ordered Mg0.125Cd0.5Zn0.375O [Pm], [001] axis strained uniaxially by +1.2%; r²SCAN; volume 14.0 Å³ per atom
ordered W0.25Mo0.75O3 [Pm], +1% equibiaxial strain in (001); rev-vdW-DF2; energy relative to the unstrained cell 1.918 meV/atom; mean in-plane stress, positive in tension 2.453 GPa
Zn5In3 [P3m1]; PET-OMat-S (machine-learned potential) (remark: doubtful: it relaxed to a cell whose proportions differ from the given one's by over 8%); volume 20.3 Å³ per atom
Bi2TeI [R-3m], -3.6% equibiaxial strain in (0001); PET-MAD-S 1.6+D3(BJ) (machine-learned potential); volume 36.6 Å³ per atom
wurtzite cadmium(II) selenide [P63mc]; SevenNet-l3i5 (machine-learned potential); volume 30.0 Å³ per atom [lab value: volume 28.05 Å³/atom (diffraction)]
mercury(II) telluride [P3221], +0.5% equibiaxial strain in (0001); GGA-PBE; lowest optical phonon at the zone centre (negative if imaginary) 17.21 cm⁻¹
PtPdSi [F-43m]; GGA-PBE; formation energy -0.68 eV per atom
CsCl-type SiRu [Pm-3m]; GGA-PBE; calculated band gap 0.00 eV [lab value: SiRu (P213): band gap 0.26 eV (electrical transport)]
Al2O2Se [I4/mmm]; DFT-LDA; lowest optical phonon at the zone centre (negative if imaginary) -94.95 cm⁻¹
La5YO9 [P3m1]; MACE-MPA-0 (machine-learned potential); shear modulus (Hill average) 28.01 GPa; Young's modulus (Hill average) 77.46 GPa; elastic constant C11 182.9 GPa; elastic constant C12 119.8 GPa; elastic constant C13 75.72 GPa; elastic constant C33 124.8 GPa
CsCl-type RuAl; GGA-PBEsol; bulk modulus 221 GPa [lab value: bulk modulus 208 GPa (polycrystal, experimental column of Table 8)]
GeSb2SeTe3 [Imm2]; GGA-PBEsol (remark: without LO-TO splitting); highest zone-center phonon frequency 195 cm⁻¹
WSSe [P-6m2]; r2SCAN+D3(BJ); density 8.505 g/cm³; mean distance to the nearest neighbour 2.467 Å; lattice constant a 3.229 Å; lattice constant c 12.75 Å; mean distance from the W site to its 6 nearest neighbours 2.467 Å
ordered Na0.6Li0.4F [R-3m], [0001] axis strained uniaxially by +4.5%; GGA-PBEsol; mean transverse strain -0.973 %
PtPdTe4 (platinum palladium telluride) [P2/m], +2% equibiaxial strain in (001); GGA-PBEsol; lattice constant a 5.214 Å; lattice constant b 4.123 Å; lattice constant c 6.895 Å; density 9.096 g/cm³; mean distance to the nearest neighbour 2.693 Å; shortest distance from Pt to its first shell of neighbours 2.676 Å
HfTiNbN3 (hafnium titanium niobium nitride) [P-3m1]; TPSS; density of states within about 0.4 eV of the Fermi level 0.395 states/eV per atom
KZnInH6 (potassium zinc indium hydride) [P-6m2]; GGA-PBEsol; formation energy 0.20 eV per atom
Fe3NiB4 (iron nickel boride) [Pm]; optB88-vdW; calculated band gap 0.00 eV
ordered W0.5Mo0.5O3 [Imma], pressurized to 3 GPa; rev-vdW-DF2; volume 13.8 Å³ per atom
Ca-Ta-Fe compound CaTaFe4 [F-43m], +3% biaxial (001) strain at constant perpendicular cell length; GGA-PBEsol; mean distance to the nearest neighbour 2.591 Å; shortest distance from Fe to its first shell of neighbours 2.451 Å; longest distance from Fe to its first shell of neighbours 2.510 Å
Sr3SnTi2O9 (strontium tin titanium oxide) [Cmmm]; rigid-ion Morse (force field); volume 12.5 Å³ per atom
ordered Na0.5Li0.5TaO3 [R32]; GGA-PBEsol; bulk modulus 147 GPa
ordered SnZr0.5Ti0.5O3 [Pmm2]; GGA-PBE; density 5.428 g/cm³; mean distance to the nearest neighbour 2.004 Å; lattice constant a 3.955 Å; lattice constant b 7.842 Å; lattice constant c 4.660 Å; mean distance from the Sn site to its 4 nearest neighbours 2.403 Å
FeCoB [Ima2], -2% biaxial strain in the (001) plane; GGA-PBE; density of states within about 0.2 eV of the Fermi level 0.691 states/eV per atom; spin polarisation near the Fermi level -19.89 %; largest spin moment on one atom 2.057 μB; mean in-plane stress, positive in tension -9.172 GPa